DFT results

formula & space group & case & functional & remark & result & expt. \\
\hline
RhCo & P4/mmm & - & LDA & doubtful: it includes the strain energy of another functional's geometry & formation energy 0.16 eV per atom & - \\
Ti5C3Si2 & R-3m & tantalum replacing titanium (site 1 of 3), sublattice concentration 1/20 & GGA-PBEsol & - & density of states N(E) averaged over approximately EF ± 0.4 eV 0.337 states/eV per atom & - \\
PtZn3 & Pmmn & (100) surface, 6.5 Å film & r2SCAN+SOC & doubtful: it includes the strain energy of another functional's geometry & surface energy per unit area 1.11 J/m² & - \\
CsBi2F7 & - & slab cut parallel to the (100) plane, ~7 Å thick, indexed on the ordered crystal's axes & LDA & - & ionization energy 6.87 eV & - \\
ordered Ca2Mg0.5Cd0.5PAs & Cm & - & GGA-PBEsol & - & formation energy -1.01 eV per atom & - \\
In3Al4P6As & Cm & neutral phosphorus vacancy (site 1 of 6), pure-element reservoirs, 42-atom supercell & GGA-PBEsol & doubtful & E_form 3.09 eV & - \\
FeRhCoGa & F-43m & tin replacing gallium, sublattice concentration 1/8 & GGA-PBEsol & - & net μ_spin per cell 39.14 μB; maximum local spin moment 3.012 μB & - \\
YAgS2 & P-421m & neutral S vacancy, 32-atom cell, from the pure elements & r²SCAN & - & E_form 3.27 eV & - \\
Rh6In3B2Sn2 & P-62m & neutral tin vacancy, pure-element reservoirs, 26-atom supercell & PET-OMat-S (machine-learned potential) & - & E_form 2.87 eV & - \\
Ca2LaZn2Ga2 & R-3m & - & GGA-PBEsol & - & mean atomic volume 25.0 Å3/atom & - \\
Na3Mg2BiO6 & C2/m & - & HSE06 & doubtful & computed widest band gap in the vicinity of the Fermi level 3.713 eV & - \\
Pd6Ga8Al & R-3 & neutral native gallium interstitial, 30-atom supercell & r²SCAN & - & maximum atomic displacement in the host lattice 0.331 angstrom & - \\
ordered Zr0.5Ti2.5Sn & Pmm2 & - & PET-OMAD-S (machine-learned potential) & - & mean atomic volume 18.2 Å3/atom & - \\
CaMgO6 & C2 & - & HSE06 & - & density ρ 3.099 g/cm3; ⟨dNN⟩ 1.626 angstrom; average distance d_avg from Ca to the 12 nearest atoms 2.605 angstrom; average distance d_avg from Mg to the 12 nearest atoms 2.473 angstrom & - \\
potassium ferrite (KFeO2) & I-42d & cobalt replacing iron, sublattice concentration 1/8 & r²SCAN & - & computed E_LUMO − E_HOMO 0.821 eV & - \\
HfNb2WSi2 & Fmm2 & - & PET-OMAD-S (machine-learned potential) & - & mean atomic volume 16.0 Å3/atom & - \\
Ta2PdS6 & C2/m & indium replacing palladium, sublattice concentration 1/5 & LDA & doubtful: it includes the strain energy of another functional's geometry & substitution energy E_sub 0.59 eV & - \\
Sc3S4 & Cmmm & - & SevenNet-0 (machine-learned potential) & - & Hill shear modulus 32.06 GPa; VRH Young's modulus 82.20 GPa; polycrystalline Poisson's ratio ν (Hill average) 0.282 & - \\
YFe2BSi & I4mm & (100) slab, d_slab = 5.6 Å & PBEsol+DMFT & - & maximum long-time d-shell magnetic moment in the paramagnetic phase 2.148 μB; largest instantaneous d-shell magnetic moment 2.493 μB & - \\
RuB2 & Pmmn & - & r²SCAN & - & density of states N(E) averaged over approximately EF ± 0.4 eV 0.228 states/eV per atom; Hill shear modulus 181.4 GPa; VRH Young's modulus 451.9 GPa; polycrystalline Poisson's ratio ν (Hill average) 0.246; longitudinal sound velocity vl (polycrystalline) 8.427 km/s; isotropic aggregate VS 4.892 km/s & Young's modulus 366 GPa (polycrystal, nanoindentation) \\
CuTi2O5 & C2/c & neutral copper vacancy, 32-atom supercell & GGA-PBEsol & - & net μ_spin per cell 1 μB; maximum local spin moment 0.629 μB & - \\
Ti3Ru2 & P4/mmm & (110) slab, d_slab = 8.6 Å & r²SCAN & - & density of states N(E) averaged over approximately EF ± 0.2 eV 0.689 states/eV per atom & - \\
MnFeAl2 & I-4m2 & gallium replacing aluminum (site 2 of 2), sublattice concentration 1/18 & r²SCAN & - & density of states N(E) averaged over approximately EF ± 0.4 eV 0.490 states/eV per atom; spin polarisation near the Fermi level -56.51 %; net μ_spin per cell 48.34 μB; maximum local spin moment 3.198 μB & - \\
W2Rh9Ga & P4/mmm & Zr substituting for W, 1 in 8 & r²SCAN & - & substitution energy E_sub -1.81 eV & - \\
MgPt2Ga & I4/mmm & lithium replacing magnesium, sublattice concentration 1/8 & mBEEF & - & density of states N(E) averaged over approximately EF ± 0.4 eV 0.221 states/eV per atom & - \\
SnPt4Se10 & P-3m1 & neutral selenium vacancy (site 4 of 5), 45-atom supercell & HSE12s & - & density of states N(E) averaged over approximately EF ± 0.4 eV 0.150 states/eV per atom & - \\
V2PdAg & C2/m & - & BLYP & - & density of states N(E) averaged over approximately EF ± 0.4 eV 1.145 states/eV per atom & - \\
Y8ZnAs3Te4 & R-3m & aluminum replacing arsenic, sublattice concentration 1/6 & GGA-PBEsol & - & density of states N(E) averaged over approximately EF ± 0.4 eV 0.462 states/eV per atom & - \\
Nb3Au2 & I4/mmm & silicon replacing niobium (next to 5 Au and 9 Nb), x_Si = 6.67% & GGA-PBEsol & - & density of states N(E) averaged over approximately EF ± 0.4 eV 0.655 states/eV per atom & - \\
Pt2AgGa2 & P4/mbm & - & HISS & - & density of states N(E) averaged over approximately EF ± 0.2 eV 0.160 states/eV per atom & - \\
TlHfS2F & P21/m & - & HISS+SOC & - & computed minimum direct energy gap 2.577 eV & - \\
La2IrPt3Ga4 & C222 & indium replacing gallium (site 3 of 3), sublattice concentration 1/12 & GGA-PBEsol & - & density of states N(E) averaged over approximately EF ± 0.4 eV 0.574 states/eV per atom & - \\